Task: estimate the r²SCAN+rVV10 result for K2PdSb2 (space group Cmcm, #63).
Answer: V/N 30.4 Å³ per atom

Q: What does r²SCAN+rVV10 give for Sc2GeF8 (space group C2/m, #12)?
A: The V/N is 14.9 Å³ per atom.

Q: What does r²SCAN give for K2NiP2 (space group Cmcm, #63)?
A: The V/N is 24.4 Å³ per atom.
Measurements on K2NiP2 (Cmcm) find a volume of 24.76 Å³/atom (diffraction).

Task: estimate the r²SCAN+rVV10 result for K3CdTl5 (space group Cmcm, #63).
Answer: V/N 35.4 Å³ per atom

Task: estimate the DFT-LDA result for RhPb3 (space group I-42m).
Answer: V/N 23.1 Å³ per atom

Task: estimate the r²SCAN+rVV10 result for KMgAlWO6 (space group P312).
Answer: V/N 14.1 Å³ per atom

Task: estimate the r²SCAN+rVV10 result for YPaBr8 (space group Cm).
Answer: V/N 33.4 Å³ per atom

Q: What does r²SCAN give for YSc2H6 (space group I4/mmm)?
A: The V/N is 9.9 Å³ per atom.

Q: What does r²SCAN+rVV10 give for Mg2In2Se5 (space group P1)?
A: The V/N is 27.8 Å³ per atom.

Task: estimate the r²SCAN result for RbAcCdTe3 (space group Cmcm).
Answer: V/N 40.8 Å³ per atom

Q: What does r²SCAN+rVV10 give for Ta3Sb2O10F (space group P1, #1)?
A: The V/N is 14.8 Å³ per atom.

Task: estimate the r²SCAN+U result for AgFe2O4 (space group P2/m, #10).
Answer: V/N 13.6 Å³ per atom

Task: estimate the GGA-PBE result for TbGaF6 (space group Fm-3m, #225).
Answer: V/N 17.5 Å³ per atom

Q: What does r²SCAN+rVV10 give for RbHgF3 (space group C2/m, #12)?
A: The V/N is 19.0 Å³ per atom.
Experiment gives RbHgF3 (Pm-3m) a volume of 17.86 Å³/atom (diffraction).

Task: estimate the r²SCAN result for Er2Al3C4 (space group P63/mmc).
Answer: V/N 13.0 Å³ per atom

Task: estimate the r²SCAN+rVV10 result for Pt3RhTe5 (space group P-3m1, #164).
Answer: V/N 23.3 Å³ per atom